{"formula": "delta-WN", "case": "(10-10) plane strained biaxially by +2%", "xc": "LDA", "mean density of states in a window of roughly ±0.2 eV centred on EF [states/eV per atom]": 0.510, "Fermi velocity averaged over the Fermi surface [10⁵ m/s]": 7.161, "strain energy [meV/atom]": 20.87, "mean in-plane stress σ∥ (positive = tensile) [GPa]": 16.30}
{"formula": "CuAl2-type In2Ag", "case": "under 2 GPa pressure", "xc": "PET-MAD-S 1.6 (machine-learned potential)", "atomic volume [Å³/atom]": 21.8, "observed": "In2Ag (I4/mcm) at ambient pressure: volume 22.17 Å³/atom (diffraction)"}
{"formula": "In4Ga2P3As3", "sg": "P3m1", "case": "at 3 GPa", "xc": "PBEsol", "atomic volume [Å³/atom]": 23.9}
{"formula": "Li2MgIn", "sg": "Fm-3m", "xc": "HSE12s", "mean density of states in a window of roughly ±0.2 eV centred on EF [states/eV per atom]": 0.267, "Fermi velocity averaged over the Fermi surface [10⁵ m/s]": 11.50}
{"formula": "ordered Ba0.25Sr0.5Ca0.25Se", "sg": "#65", "case": "(010) plane strained biaxially by -0.75%", "xc": "PBEsol", "calculated energy gap [eV]": 1.80}
{"formula": "MnFrBr3", "sg": "#194", "xc": "r2SCAN+rVV10", "remark": "not the ground state", "atomic volume [Å³/atom]": 32.6}
{"formula": "CdI2-type HfSe2", "case": "under 1 GPa pressure", "xc": "rVV10", "remark": "without LO-TO splitting", "highest-frequency Γ mode without LO–TO splitting [cm-1]": 209}
{"formula": "KTlPb2Br6", "sg": "R3", "xc": "SOGGA", "atomic volume [Å³/atom]": 37.0}